Simulation summary

1. SrMg₂AsSb [P3m1]: PET-OMAD-S (machine-learned potential) volume per atom 27.0 Å3/atom
2. MgTi2CSn [P4/mmm]: HSE06 volume per atom 15.4 Å3/atom
3. InAgSn₈ [C222]: HISS volume per atom 26.6 Å3/atom
4. Lu₂Ni₂Te [P6̄m2]: PBEsol volume per atom 20.5 Å3/atom
5. BaCaAg₂P₂ [P3̄m1]: r²SCAN volume per atom 23.3 Å3/atom
6. BeCN2 [I-4m2], -2% uniaxial strain along [001]: PBEsol volume per atom 9.4 Å3/atom
7. HfZrSn [I4mm]: PBEsol volume per atom 21.5 Å3/atom
8. TiO2(B) [C2/m], +0.5% uniaxial strain along [001]: rigid-ion Morse (force field) (remark: doubtful: it relaxed to a cell whose proportions differ from the given one's by over 8%) volume per atom 12.3 Å3/atom [experiment: unstrained TiO2 (P42/mnm): volume = 10.39 Å³/atom (300 K, diffraction)]
9. WAgGa₂ [P4/mmm]: LDA volume per atom 15.0 Å3/atom
10. CH₂N₄ [P1]: rVV10 volume per atom 10.3 Å3/atom
11. Nb₃SnS₇Se [P3m1]: GFN1-xTB (tight binding) (remark: doubtful: it relaxed to a cell whose proportions differ from the given one's by over 8%) volume per atom 16.6 Å3/atom
12. SiC (carborundum) [Cmmm], under 9 GPa: rev-vdW-DF2 volume per atom 13.4 Å3/atom [experiment: SiC (24-layer polytype, R3m) at ambient pressure: volume = 10.37 Å³/atom (diffraction)]